Calculated properties

crystal; symmetry; case; measured; theory; remark; maximum zone-center phonon frequency (no LO-TO splitting) [cm-1]
trigonal ordered SnS1.5Se0.5; P3m1; -; -; PBE+D3(BJ); without LO-TO splitting; 336
B2 RuTi; Pm-3m; (111)-plane biaxial strain: +2.4%; -; GGA-PBE; without LO-TO splitting; 223
WNbS4; -; two-dimensional (2D) nanosheet, +3% in-plane biaxial strain; -; GFN1-xTB (tight binding); without LO-TO splitting; 380
cubic Ag2Mg3Se4; P-43m; -; -; PBE+D3(BJ); without LO-TO splitting; 298
trigonal ZnCd3Se2Te2; P3m1; -; -; GGA-PBEsol; without LO-TO splitting; 219
trigonal ordered CdS0.5Se0.5; P3m1; +1.5% uniaxial deformation along [0001]; -; Stillinger-Weber (force field); without LO-TO splitting; 361
AlB2-type hafnium diboride; P6/mmm; at p = 12 GPa; -; GGA-PBEsol; without LO-TO splitting; 869
Li2BaTa2O7; I4/mmm; -; -; GGA-PBEsol; without LO-TO splitting; 780
rhombohedral Zr2Hf2C3N; R-3m; -; -; PET-MAD-S 1.6 (machine-learned potential); without LO-TO splitting; 648
orthorhombic ScYbSi2; Amm2; -; -; GGA-PBE; without LO-TO splitting; 384
tetragonal ordered Ge0.75Si0.25; P-4m2; uniaxial ε_[001] = +2%, ε⊥ = 0; -; rev-vdW-DF2; without LO-TO splitting; 375
orthorhombic ZnTe2O5; Pbcn; -; -; GGA-PBEsol; without LO-TO splitting; 778
monoclinic ordered Sc0.75Al0.25N; C2/m; sheared by +4.5% between the [100] and [010] axes; -; GGA-PBE; without LO-TO splitting; 663
rhombohedral tungsten disulphide; -; (10-10)-plane biaxial strain: -2%; unstrained WS2 (P63/mmc): highest zone-centre phonon = 438.3 cm⁻¹ (powder, 300 K, infrared reflectance); optB88-vdW; without LO-TO splitting; 429
GeSi3; P3m1; at 0.5 GPa; Si0.75Ge0.25 (diamond-type random alloy, Fd-3m): highest zone-centre phonon = 502 cm⁻¹ (film, 300 K, Raman scattering); Tersoff (force field); without LO-TO splitting; 522
SrZrO3; I4/mcm; on the lattice of SrTiO3; -; GGA-PBE; without LO-TO splitting; 962
orthorhombic ordered AlSb0.25As0.75; Pmm2; -; -; PET-OMat-S (machine-learned potential); without LO-TO splitting; 365
hexagonal ordered Sn0.5Ge0.5; P63mc; (11-20)-plane biaxial strain: -1.2%; -; GGA-PBE; without LO-TO splitting; 231
MoSSe; -; two-dimensional (2D) nanosheet, uniaxial Δa/a0 = +2.4%, with a the shortest lattice vector; -; GGA-PBE; without LO-TO splitting; 425
rhombohedral In2Pd3; R-3m; -; -; PET-OMat-S (machine-learned potential); without LO-TO splitting; 181
MnTe; P63/mmc; -; MnTe (F-43m): highest zone-centre phonon = 190 cm⁻¹ (film, 17 K, Raman scattering); vdW-DF-C09; "not the ground state; without LO-TO splitting"; 187
Al4TeSe2S; P3m1; -; -; PET-OMAD-S+D3(BJ) (machine-learned potential); without LO-TO splitting; 458
orthorhombic Hg2SnCdS4; Pmmm; -; -; PET-MAD-S 1.6 (machine-learned potential); without LO-TO splitting; 239
Ca2AgAuP2; P-6m2; -; -; PET-OMat-S (machine-learned potential); without LO-TO splitting; 258
hexagonal aluminium phosphide; P63/mmc; -; -; GFN1-xTB (tight binding); "doubtful: it relaxed to a cell whose proportions differ from the given one's by over 8%; without LO-TO splitting"; 461
zinc-blende GaAs; F-43m; +4.5% shear strain between [110] and [001]; unstrained GaAs (F-43m): highest zone-centre phonon = 268.2 cm⁻¹ (far-infrared ellipsometry); DFT-LDA; without LO-TO splitting; 279
cubic indium(III) nitride; F-43m; +1% uniaxial deformation along [111]; InN (F-43m): highest zone-centre phonon = 457 cm⁻¹ (film, Raman scattering); GGA-PBE; without LO-TO splitting; 434
BaMg2Bi2; P-3m1; -; -; DFT-LDA; without LO-TO splitting; 229
tetragonal titania; P42/nmc; -; TiO2 (rutile, P42/mnm): highest zone-centre phonon = 826 cm⁻¹ (B2g, highest Raman-active mode); PET-OMat-S+D3(BJ) (machine-learned potential); without LO-TO splitting; 658
Si2CGe; I-42d; +2% biaxial strain in the (001) plane; -; GGA-PBEsol; without LO-TO splitting; 685
sulvanite-type copper tantalum telluride; -; -; -; PET-OMat-S (machine-learned potential); without LO-TO splitting; 214
hexagonal MnHfB; P-62m; -; -; MACE-MPA-0 (machine-learned potential); without LO-TO splitting; 525